Simulation summary

Compound, Symmetry, System, experimental value, Method, Remark, Result
Ag₃CuIn₈, No. 21, -0.8% uniaxial strain along [100], -, r²SCAN, -, maximum distance from Cu to its first-shell neighbors 2.900 Å; mean ε_trans 0.282 %
Ca₂Cr₂O₅, No. 55, +2% biaxial strain in the (001) plane, -, PET-OMat-S (machine-learned potential), not the ground state, energy difference ΔE with respect to the unstrained lattice 4.273 meV per atom; mean biaxial stress (tension positive) 2.625 GPa
cinnabar-type HgO, -, -0.75% biaxial strain in the (0001) plane, -, DFT-LDA, -, energy difference ΔE with respect to the unstrained lattice 0.336 meV per atom; mean biaxial stress (tension positive) -0.471 GPa
VHI, No. 194, -, -, PET-OMat-S (machine-learned potential), -, frequency of the lowest Γ-point optical mode (negative values denote imaginary frequencies) -66.38 1/cm
hcp Rh, -, +1% uniaxial strain along [0001], -, revPBE, doubtful, average band velocity magnitude at EF 3.695 10⁵ m/s
MoSSe, -, 2D slab, -, TPSS, doubtful, E_vac − E_CBM 3.69 eV
CoBi₂GeO₆, No. 146, -0.75% biaxial strain in the (0001) plane, -, GGA-PBE, -, net magnetization 0.30 Bohr magnetons per atom
rhombohedral WS₂, -, -, "density 7.73 g/cm³ (3R), a = 3.16, c = 18.45 Å (3R)", rev-vdW-DF2, -, ρ 7.643 g/cm³; mean nearest-neighbour distance 2.416 Å; a 3.173 Å; cell parameter along the c axis 18.54 Å; minimum W–neighbor distance d_min 2.416 Å
LiCaVO4, Cmcm, -, -, r²SCAN, -, net magnetization 0.00 Bohr magnetons per atom
AgCuAl₃, No. 8, +2.4% uniaxial strain along [100], -, SCAN, -, "near-Fermi-level density of states (DOS, window half-width ≈ 0.2 eV) 0.317 states/eV per atom"
Al2PAs, R3m, -, -, PET-OMAD-S (machine-learned potential), -, bulk modulus B 76 GPa
TaRuCoAl, No. 99, at 4 GPa, -, GGA-PBEsol, -, mean atomic volume 13.4 Å^3/atom
orthorhombic LaYO3, Pnma, started as Pna21, -, GGA-PBE, -, mean atomic volume 15.5 Å^3/atom
K2MgO2, Immm, -, -, GGA-PBE, -, bulk modulus B 41 GPa
MgMn₂O₄, No. 88, -, -, DFT-LDA, not the ground state, max. atomic spin moment ms 3.859 Bohr magnetons
KLaCrO₄, No. 107, -, -, GGA-PBE, -, net magnetization 0.29 Bohr magnetons per atom
TiSi, No. 65, -1% uniaxial strain along [100], -, GGA-PBE, without LO-TO splitting, highest Γ-point phonon frequency 351 1/cm
Ga3AlO6, R3, -0.75% uniaxial strain along [0001], -, GGA-PBEsol, -, energy difference ΔE with respect to the unstrained lattice 0.575 meV per atom; tension-positive uniaxial stress -2.321 GPa
ZrHfSi2, P21/m, on the lattice of ZrTiSi2, -, GGA-PBE, -, "near-Fermi-level density of states (DOS, window half-width ≈ 0.2 eV) 0.226 states/eV per atom"
ScGe₂InTe₅, No. 156, -, -, optB86b-vdW, -, DOS at EF 0.146 states/eV per atom
InS, No. 12, -, "InS (Pnnm): highest zone-centre phonon 317.6 cm⁻¹ (single crystal, 300 K, Raman scattering)", optB88-vdW, without LO-TO splitting, highest Γ-point phonon frequency 282 1/cm
ordered WS₁.₇₅Se₀.₂₅, No. 6, -, -, HSE06@PBE, -, theoretical band-gap energy 1.31 eV
B-Ta₂O₅, -, "+2.25% biaxial strain in the (010) plane, other dimensions held", -, r²SCAN, -, mean nearest-neighbour distance 1.903 Å; smallest first-neighbour distance of oxygen 1.846 Å; maximum distance from O to its first-shell neighbors 2.175 Å
SrPbRu₂O₆, No. 121, -, -, DFT-LDA, doubtful, mean atomic volume 11.8 Å^3/atom